Fe4 Mo1 Nb3 Ti4 (space group P2/m, no. 10)
functional: MACE-MPA-0 (machine-learned potential)
heat of formation: 0.0 eV atom⁻¹

Ag1 Cr3 O8 (space group P1̄, no. 2), vanadium incorporated on the chromium sublattice (6-fold site), 1-in-9 replacement
functional: DFT-PBEsol
remark: doubtful: it relaxed to a cell whose proportions differ from the given one's by over 8%
substitution energy E_sub: -1.1 eV

FeCoSi (space group Pnma), (010) surface, 5.6 Å film
functional: DFT (r2SCAN)
electronic density of states near the Fermi level (within about 0.2 eV): 0.719 states/eV per atom
spin polarization near E_F: -39.65 %
maximum atom-resolved spin moment: 2.770 Bohr magnetons

Nb1 V1 W2 (space group F4̄3m, no. 216)
functional: hybrid DFT (HSE06)
heat of formation: -0.1 eV atom⁻¹

Al6 As4 Ga1 P3 (space group P1̄, no. 2), neutral aluminum vacancy (VAl) (next to 3 As and 3 P), 28 atoms/cell
functional: hybrid DFT (HSE06)
electronic density of states near the Fermi level (within about 0.4 eV): 0.348 states/eV per atom

C2 Ca1 Co1 Fe1 (space group I4̄m2, no. 119), (100) face, slab thickness = 5.1 Å
functional: DFT-PBEsol
electronic density of states near the Fermi level (within about 0.2 eV): 0.526 states/eV per atom

ordered CdSe₀.₇₅Te₀.₂₅ (space group R3m, no. 160), (112̄0) face, slab thickness = 8.7 Å
functional: PET-OMat-S (machine-learned potential)
surface energy per unit area: 0.2 J m-2

I1 N3 Rb2 (space group P4/mbm, no. 127), (100) face, slab thickness = 15.5 Å
functional: hybrid DFT (HSE06)
IP: 6.0 eV

Cd1 O1 (space group Fm3̄m, no. 225)
functional: SOGGA
average volume per atom: 13 Å³ per atom
measured: volume = 12.94 Å³/atom (diffraction)

Al3 Cu1 (space group P3̄m1, no. 164), silicon incorporated on the aluminum sublattice (SiAl) (site 3 of 7), 8.33% Si doping
functional: r²SCAN+rVV10
electronic density of states near the Fermi level (within about 0.4 eV): 0.351 states/eV per atom

Ge1 Na1 O5 Sb1 (space group C2/c, no. 15)
functional: r²SCANh
calculated widest DOS gap near the Fermi level E_F: 3.926 eV
calculated occupied-unoccupied gap: 3.926 eV

Co3 Sn7 (space group Im3̄m, no. 229), antimony incorporated on the tin sublattice (SbSn) (7-fold site), 1-in-28 replacement
functional: DFT-PBEsol
substitution energy E_sub: 0.3 eV

Ag3 As1 S4 (space group Pmn2₁, no. 31)
functional: DFT (r2SCAN)
strong optical absorption onset E_onset at 10 μm⁻¹: 1.976 eV
R(589 nm): 26.64 %
RI at 589 nm: 3.005
extinction coefficient κ (λ = 589 nm): 0.587
RI at 193 nm: 2.163
extinction coefficient κ (λ = 193 nm): 1.180

Au1 Pd1 Sb1 Sn1 (space group P3m1, no. 156), (112̄0) face, slab thickness = 4.2 Å
functional: r²SCAN+SOC
E_vac − E_F: 4.3 eV

La1 N1 Ni1 Si1 (space group P4/nmm, no. 129)
functional: SCAN+rVV10
electronic density of states near the Fermi level (within about 0.4 eV): 0.434 states/eV per atom

Li5AuO4 (space group C2/m), S substituting for O, 1 in 16
functional: hybrid DFT (HSE06)
substitution energy E_sub: 2.3 eV

Cu1 P4, (010) slab, about 7 Å thick, with antimony in place of the outermost phosphorus
functional: BEEF-vdW
electronic density of states near the Fermi level (within about 0.2 eV): 0.413 states/eV per atom

C1 Ge3 Si2 (space group Cm, no. 8)
functional: DFT (LDA)
remark: doubtful: it includes the strain energy of another functional's geometry
heat of formation: 0.3 eV atom⁻¹

Mn1 O6 Pb1 Te1 (space group P312, no. 149), (112̄0) face, slab thickness = 10.2 Å
functional: DFT-PBEsol
remark: not the ground state
surface energy per unit area: 1.0 J m-2

Bi1 Sb1 Sc2 (space group Pbcm, no. 57), selenium incorporated on the bismuth sublattice (SeBi), 1-in-8 replacement
functional: DFT (LDA)
electronic density of states near the Fermi level (within about 0.4 eV): 0.336 states/eV per atom

Al2 Cl2 S1 Se1 (space group Pm, no. 6)
functional: rev-vdW-DF2
bulk modulus B: 26 GPa

Pt3 Rh1 (space group R3̄m, no. 166)
functional: SevenNet-l3i5 (machine-learned potential)
average volume per atom: 16 Å³ per atom

Au1 Ni1 Sb1 Sn1 (space group P3m1, no. 156), (112̄0) face, slab thickness = 6.2 Å
functional: OFR2
calculated VBM–CBM gap: 0.0 eV

Mo1 Ni1 Ti2 (space group P4/mmm, no. 123), (110) face, slab thickness = 6.6 Å
functional: v2-sregTM
calculated VBM–CBM gap: 0.0 eV

As1 Pt1 Sr1 (space group I4₁md, no. 109)
functional: DFT (r2SCAN)
lattice parameter along the a axis: 4.314 Å
cell length c: 14.95 Å

V8Au (space group I4/mmm), (100) surface, 4.4 Å film
functional: DFT (r2SCAN)
E_vac − E_F: 3.7 eV

Pd2 Rh1 (space group I4/mmm, no. 139), hafnium incorporated on the rhodium sublattice (HfRh), 1-in-9 replacement
functional: DFT (r2SCAN)
substitution energy E_sub: -3.6 eV

ordered In₀.₈Ga₀.₂As₀.₂Sb₀.₈ (space group Imm2, no. 44)
functional: PET-MAD-S 1.6 (machine-learned potential)
VRH shear modulus G: 23.40 GPa
VRH-averaged elastic modulus E: 60.02 GPa
ν (Hill average): 0.282
Vickers hardness predicted by an empirical model: 3.533 GPa
longitudinal acoustic velocity (polycrystalline average): 3.714 km s⁻¹
isotropic aggregate V_S: 2.045 km s⁻¹

Al1 Ga1 Mg1 Se2 Te2 (space group P1, no. 1), bromine incorporated on the selenium sublattice (BrSe) (site 1 of 2), 1-in-10 replacement
functional: DFT (r2SCAN)
substitution energy E_sub: 0.9 eV

Ge2 Mn1 Sc2 (space group P4/mbm, no. 127), molybdenum incorporated on the manganese sublattice (MoMn), 1-in-6 replacement
functional: DFT (r2SCAN)
remark: not the ground state
electronic density of states near the Fermi level (within about 0.4 eV): 0.563 states/eV per atom
spin polarization near E_F: -2.02 %
M_tot per cell: 17.14 Bohr magnetons
maximum atom-resolved spin moment: 3.948 Bohr magnetons

Nb4 Pt1 Ta5, (110) slab, ≈9-Å-thick layer, film plane {110} in the underlying cubic frame, outermost Nb exchanged for V
functional: DFT-PBEsol
average distance from each atom to its closest neighbor: 2.643 Å
height difference Δz between the highest and lowest atoms: 6.784 Å
distance from a substituted site to the nearest host atom in the film: 2.579 Å

In1 O4 W1 (space group C2/m, no. 12)
functional: hybrid DFT (HSE06)
ρ_calc: 8.421 g/cm³
average distance from each atom to its closest neighbor: 1.973 Å
lattice parameter along the a axis: 9.715 Å
cell length b: 6.057 Å
cell length c: 4.865 Å
β (conventional cell): 92.36 degrees